Computed values

According to SevenNet-0 (machine-learned potential), a neutral Mn-on-As antisite defect (Mn_As) in trigonal strontium manganese arsenide SrMn2As2 (P-3m1, No. 164) (pure-element reservoirs, 30-atom supercell) (remark: not the ground state) has an E_form of 3.28 eV.

According to HSE03, the (110) surface of rocksalt SnSe (t_film = 14.7 Å) has a computed band gap E_g of 0.00 eV. Experimentally, bulk SnSe (Pnma) has a band gap of 0.88 eV (polycrystal, 95% dense, UV-Vis-NIR reflectance).

According to PBE, rhombohedral CoPtOSe (R3m, No. 160) has a minimum optical phonon frequency ω_min at the Γ point (imaginary modes negative) of 104.5 cm-1.

At the PET-MAD-S 1.6 (machine-learned potential) level, tetragonal Ta2W2Mo intermetallic (I4mm, No. 107) (remark: without LO-TO splitting) shows a maximum zone-center phonon frequency (no LO-TO splitting) of 213 cm-1.

According to PBE+D3(BJ), S-site Sb (Sb_S) in hexagonal ZrSSe (P6_3mc, No. 186) (1/8 substitution) (remark: doubtful: this method may have relaxed the cell to another structure than the given one) has an electronic density of states near the Fermi level (within about 0.4 eV) of 0.443 states/eV per atom.

At the HSE06 level, the (0001) surface of β-Si3N4 (P63/m) (7.3 Å film) shows an ionization energy of 6.64 eV.

According to MACE-MPA-0 (machine-learned potential), the (11-20) surface of InAlCTe (R3m) (3.6 Å film) has a surface formation energy of 0.46 J/m².

According to PET-OMAD-S (machine-learned potential), monoclinic Nb3TaAl8 intermetallic (Cm, No. 8) has a G_VRH of 65.92 GPa, an E_VRH of 169.0 GPa and a largest normal-mode wavenumber at the simulation cell's Brillouin-zone center of 401.1 cm-1.

At the PBE level, orthorhombic barium calcium fluoride BaCa2F6 (Immm, No. 71) shows a cell volume per atom of 16.1 Å³ per atom.

According to HSE06@PBE, the (010) surface of monoclinic magnesium zinc sulfide MgZn2S3 (Cm, No. 8) (t_film = 5.7 Å) has an electron affinity χ of 2.76 eV.

According to r2SCAN+rVV10+SOC, rhombohedral Ni3Au3Sn2 intermetallic (R-3m, No. 166) has an electronic density of states near the Fermi level (within about 0.4 eV) of 0.460 states/eV per atom.

According to PBEsol, a neutral Pb vacancy in Au2Pb (Fd-3m) (24-atom cell, Pb-rich) (remark: doubtful) has an E_form of 0.82 eV.